According to HSE06 hybrid DFT, monoclinic Sc2Ag2SnS6 (C2/m) has an electron effective mass of 0.64 mₑ.
According to DFT (PBEsol), the (1 0 0) facet of monoclinic AuAsTe (C2/m) (film 22.9 angstroms in thickness) has a surface energy of 0.5 J/m².
According to r2SCAN+D3(BJ), Te at the I position in triclinic HfBr2I2 (P-1) (1/12 substitution) has an a-axis lattice constant of 6.984 angstrom, a lattice parameter b of 7.114 angstrom, a c-axis length of 7.908 angstrom, an average of the 2 shortest interatomic distances from the doping site of 2.925 angstrom and a change in average atomic volume of -0.835 %.
At the SevenNet-l3i5 (machine-learned potential) level, hexagonal Hf3N (P6322) shows a Voigt–Reuss–Hill shear modulus of 55.97 GPa, a modulus of elasticity (Hill average) of 146.9 GPa, an elastic stiffness coefficient c11 of 194.9 GPa, an elastic stiffness coefficient c12 of 83.58 GPa, an elastic stiffness coefficient c13 of 102.5 GPa and an elastic stiffness coefficient c33 of 216.9 GPa.
At the sX-LDA level, monoclinic Pb2Sn2SeTe3 (Cm) shows a computed band gap of 0.3 eV.
At the HISS level, Hf substituting for Y in Y2IrNi (Fm-3m) (1 in 16) shows an electronic DOS in a window of about ±0.4 eV centered on the Fermi energy of 0.409 states/eV per atom.
According to PBEsol+U, a neutral Li-site vacancy in monoclinic LiMgFeO3 (C2) (36-atom supercell) has a total magnetic moment per cell of 1.001 μ_B and a largest single-site spin moment (m_max) of 4.298 μ_B.
At the rVV10 level, monoclinic TiCr2Te2S4 (Cm) shows a volumetric mass density of 4.417 g/cm3, a mean nearest-neighbour distance of 2.437 angstrom, an a-axis lattice constant of 13.67 angstrom, a lattice parameter b of 3.424 angstrom, a c-axis length of 9.379 angstrom and an interaxial angle β in the conventional cell of 113.5 °.
At the r2SCAN meta-GGA level, H at the O position (site 2 of 3) in monoclinic ZrMoO5 (C2/c) (1/20 substitution) shows an a-axis lattice constant of 8.253 angstrom, a lattice parameter b of 8.277 angstrom, a c-axis length of 7.701 angstrom, a mean distance between the dopant and the closest atom of 1.701 angstrom and a change in average atomic volume of 0.082 %.
At the DFT-LDA level, neutral Co on the Y site in monoclinic YCoF5 (C2/c) (28-atom supercell) (remark: doubtful) shows a computed widest gap in the density of states around E_F of 0.292 eV.
At the r2SCAN meta-GGA level, S at the Cl position in tetragonal Cs2AgAuCl2Br4 (I4/mmm) (1/8 substitution) shows an energy of substitution of 2.7 eV.
At the r2SCAN meta-GGA level, Zr substituting for Hf in Hf2CSn (R-3m) (1 in 14) shows an a-axis lattice constant of 3.353 angstrom, a c-axis length of 21.67 angstrom, an average of the 3 shortest interatomic distances from the doping site of 2.318 angstrom and a change in average atomic volume of 0.297 %.
According to r2SCAN+SOC, the (11-20) surface of BaPdP (P-6m2) (4.2 Å film) (remark: doubtful: it includes the strain energy of another functional's geometry) has a surface energy of 0.8 J/m².
At the DFT (PBEsol) level, a neutral Ti-site vacancy in hexagonal Zr3Ti2Pt3 (P63/mcm) (32-atom supercell) shows an electronic DOS in a window of about ±0.4 eV centered on the Fermi energy of 1.045 states/eV per atom.
At the DFT-LDA level, the (100) surface of AlBAs2 (P-4m2) (16.4 Å film) (remark: doubtful: the gap is so narrow that the bands may be crossed or inverted) shows a computed minimum direct band gap of 0.491 eV.
At the BEEF-vdW level, the (1 0 0) facet of monoclinic La8AgSn2 (C2/m) (film 9.4 angstroms in thickness) shows an electronic DOS in a window of about ±0.2 eV centered on the Fermi energy of 1.158 states/eV per atom.
According to r2SCAN meta-GGA, Si at the Co position in L12 TaCo3 (Pm-3m) (1/24 substitution) has an a-axis lattice constant of 3.607 angstrom, an average of the 12 shortest interatomic distances from the doping site of 2.563 angstrom and a change in average atomic volume of 0.549 %.
According to rev-vdW-DF2, rhombohedral Na4InRh3Se8 (R-3m) (remark: doubtful: it includes the strain energy of another functional's geometry) has a formation enthalpy of -0.7 eV atom⁻¹.
According to DFT-LDA, the (1 1 0) facet of cubic Y2CuGa (Fm-3m) (film 12.3 angstroms in thickness) (remark: doubtful) has an electronic DOS in a window of about ±0.2 eV centered on the Fermi energy of 0.759 states/eV per atom.
At the DFT (PBEsol) level, the (0 0 1) facet of tetragonal VNbO4 (I41/a) (film 12.6 angstroms in thickness) shows a net magnetic moment μ of 0.3 μB/atom.
According to HSE06+D3(BJ), a 2D form of rhombohedral TiSe2 (R-3m) (3L) has a computed band gap of 0.0 eV. Measurements on TiSe2 (normal phase, 2 trilayers, P-3m1) find a band gap of 0.05 eV (few layers, film, 2 layers, 300 K, ARPES lineshape fitting).
According to r2SCAN meta-GGA, the (1 1 0) facet of fluorite NpO2 (film 9.4 angstroms in thickness) has a surface energy of 1.4 J/m².
At the SevenNet-l3i5 (machine-learned potential) level, the (100) surface of V3Rh7 (C2/m) (13.3 Å film) shows a surface energy of 1.8 J/m².
At the AM05 level, tetragonal ScTaAu8 (P4/m) (remark: doubtful: it includes the strain energy of another functional's geometry) shows a formation enthalpy of -0.3 eV atom⁻¹.